DFT results

At the DFT-PBEsol level, a neutral H interstitial in InGaO3 (space group R32) (40-atom cell) shows a computed max. energy gap near EF of 1.260 eV and a computed E_LUMO − E_HOMO of 0.000 eV. In the lab, undoped InGaO3 (β-Ga2O3 type, C2/m) shows a band gap of 3.3 eV (approximate).
According to PW91, a neutral aluminum antisite on the gallium site (site 3 of 3) in ordered Ga₁.₅Al₀.₅O₃ (space group R3, No. 146) (40-site supercell) has a computed max. energy gap near EF of 3.451 eV and a computed E_LUMO − E_HOMO of 3.451 eV. As measured, Ga1.5Al0.5O3 (alloy, monoclinic beta, C2/m) has a band gap of 5.15 eV (film, XPS energy loss onset).